Simulation summary

formula & space group & system & functional & calculated E$_{g}$ [eV] & experiment \\
\hline
LaLuCu$_{2}$O$_{2}$Se$_{2}$ & P4mm, no. 99 & (100) biaxial strain, ε = +2% & HSE06 hybrid DFT & 1.9 & - \\
Ti$_{4}$Mo$_{3}$Ir & Pmmm, no. 47 & - & HISS & 0.0 & - \\
dizirconium silicide (Zr$_{2}$Si) & I4/mcm, no. 140 & (001) plane strained biaxially by +1.6%, remaining dimensions unchanged & DFT-LDA & 0.0 & unstrained Zr2Si (tetragonal, I4/mcm): band gap = 0 eV (metallic, no gap) \\
HHgCl$_{3}$ & P$\bar{1}$, no. 2 & at 1.5 GPa & r2SCAN+D4 & 3.1 & - \\
Lu$_{3}$ScS$_{3}$O$_{4}$ & Amm2, no. 38 & - & TASK & 2.5 & - \\
SrAs$_{2}$S$_{4}$ & P1, no. 1 & - & DD-RSH-CAM & 2.6 & - \\
TiPd$_{2}$ & I4/mmm, no. 139 & +2% strain applied along the [100] axis & PBEsol+DMFT & 0.0 & - \\
Sb$_{2}$ScAlO$_{6}$ & R3m, no. 160 & - & revPBE0 & 5.2 & - \\
Sr$_{2}$HgO$_{3}$ & R$\bar{3}$m, no. 166 & - & r2SCAN0 & 4.7 & - \\
SrCdCu4O6 & Pmm2 & +1.2% biaxial strain in the (001) plane & DFT (PBEsol) & 0.0 & - \\
WCoAl5 & P4/mmm & - & r2SCAN meta-GGA & 0.0 & - \\
GaAlO$_{3}$ & R3c, no. 161 & - & DFT-LDA & 4.3 & GaAlO3 (alloy, R-3c): band gap = 6.45 eV (film, XPS energy-loss onset) \\